Mg3HgS4 (Cmmm) by PBEsol => average volume per atom 18.3 Å³/atom
CuGaIrMg (F-43m) by PBEsol => ΔE_f -0.28 eV/atom
Ag3CuNb6 (Amm2) by r²SCAN => average volume per atom 17.2 Å³/atom
HfS3SeTa (P3m1) by MN12-SX => calculated band gap 0.00 eV
As2In6PSb3 (C2) by r²SCAN => ΔE_f -0.29 eV/atom
CNORb (R3m) by HSE06 => calculated minimum vertical band gap 5.865 eV
NbPV (P-62m) by PBEsol+SOC => N(E) within ~0.2 eV of E_F 0.519 states/eV per atom
Rh2Sn2Sr (I4/mmm) by r²SCAN => phonon-induced electrical resistivity parallel to the basal plane at 300 K 23.31 μΩ-cm, phonon-induced electrical resistivity in the c direction at 300 K 11.91 μΩ-cm, EPC constant λ 0.228, conduction-electron mean free path at 300 K 13.05 nm
α′-CoFe by rev-vdW-DF2 => average volume per atom 11.2 Å³/atom [observed: volume = 11.66 Å³/atom (diffraction)]
Cu2HfLa (P4/mmm), lattice parameters set to LaHfRh2 values by r2SCAN+SOC => N(E) within ~0.2 eV of E_F 0.956 states/eV per atom, average Fermi velocity 3.843 10⁵ m/s
aluminum arsenate (Cmmm) by PET-OMat-S+D3(BJ) (machine-learned potential) (remark: without LO-TO splitting) => top zone-centre optical mode 819 cm⁻¹
defect chalcopyrite cadmium aluminum selenide by HSE06 => min. optical phonon freq. at Γ (imag. as negative) 66.67 cm⁻¹
NaPbIrH6 (P3m1) by HSE06 => calculated minimum vertical band gap 3.325 eV
MgS3Zn2 (P31m) by r²SCAN (remark: without LO-TO splitting) => top zone-centre optical mode 373 cm⁻¹
ordered Mg0.25Zn0.75GeAs2 (P1) by PET-OMat-S (machine-learned potential) => ΔE_f -0.17 eV/atom
ordered Mg0.5Cd0.5O (R3m) by PBEsol => average volume per atom 13.9 Å³/atom
Hf2MoN3 (Immm) by r²SCAN => N(E) within ~0.2 eV of E_F 0.343 states/eV per atom
RuTi3 (Fm-3m) by LAK (remark: doubtful: the cells may be in different spin or electronic states, so their differences needn't come from the stated change) => ΔE_f -0.28 eV/atom
α-VIr (Cmmm), -1.5% uniaxial strain along [100], other dimensions held by SG4 (remark: doubtful: the average over energy may be far from the value at the Fermi level itself, and can even change the other way) => N(E) within ~0.2 eV of E_F 0.655 states/eV per atom
Ni3Pd (Pm-3m), lattice parameters set to Ni3Fe values by LAK => N(E) within ~0.2 eV of E_F 1.127 states/eV per atom, average Fermi velocity 3.080 10⁵ m/s, electron spin polarization in an energy window around E_F -76.15 %, maximum site-projected spin moment 0.917 Bohr magnetons
KCd2InSe4 (I-42m), +2% biaxial strain in the (001) plane by MACE-MPA-0 (machine-learned potential) (remark: doubtful: it relaxed to a cell whose proportions differ from the given one's by over 8%) => min. optical phonon freq. at Γ (imag. as negative) 37.73 cm⁻¹
Cs2Pd2PtSe4 (Fmmm), (010) biaxial strain, ε_∥ = +1.5%, ε_⊥ = 0 by PBEsol (remark: doubtful) => total (electronic + ionic) dielectric constant 10.9
GeS2 (Fdd2), +3% shear strain between [001] and [010] by r²SCAN => mean nearest-neighbour distance 2.226 Å, smallest first-neighbour distance of sulfur 2.220 Å, maximum first-shell S–neighbour separation r_max 2.233 Å
AuLiO4Sr2 (P4/mmm) by r²SCAN => average volume per atom 13.9 Å³/atom
Cu2CdI4 (P-42m) by HSE06 => density ρ 5.159 g cm⁻³, mean nearest-neighbour distance 2.676 Å, unit-cell parameter a 6.197 Å, c-axis lattice parameter 6.261 Å, average distance from the Cu site to its 4 nearest neighbors 2.652 Å
InAl4As2P3 (R3m) by DD-r2SCANH => calculated minimum vertical band gap 2.999 eV
BaGe3Si (I4mm) by r²SCAN => average volume per atom 23.9 Å³/atom
ordered Zn2Ta0.5Nb0.5N3 (C2) by r2SCAN+rVV10 => electron effective mass m* 0.73 mₑ
molybdenum diphosphide (Cmc21), ε = -1.5% along [100], all other strain components zero by HSE06 => N(E) within ~0.2 eV of E_F 0.105 states/eV per atom
HfPt3S8 (P-3m1) by rVV10 => ΔE_f -0.78 eV/atom
pyrite-type PtSb2 (Pa-3), -2.25% biaxial strain in the (001) plane by r²SCAN => calculated band gap 0.00 eV [observed: unstrained PtSb2 (Pa-3): band gap = 0.11 eV (10 K)]
LiAg3TiSe2S2 (Cmm2) by PBEsol => harmonic mean of the directional hole effective masses 0.577 mₑ, Hill-averaged shear modulus G_H 14.10 GPa, Hill-averaged Young's modulus 37.52 GPa, highest Gamma-point phonon wavenumber of the calculated cell 360.3 cm⁻¹, ν (Hill average) 0.330, longitudinal sound velocity v_l (polycrystalline) 3.409 km s⁻¹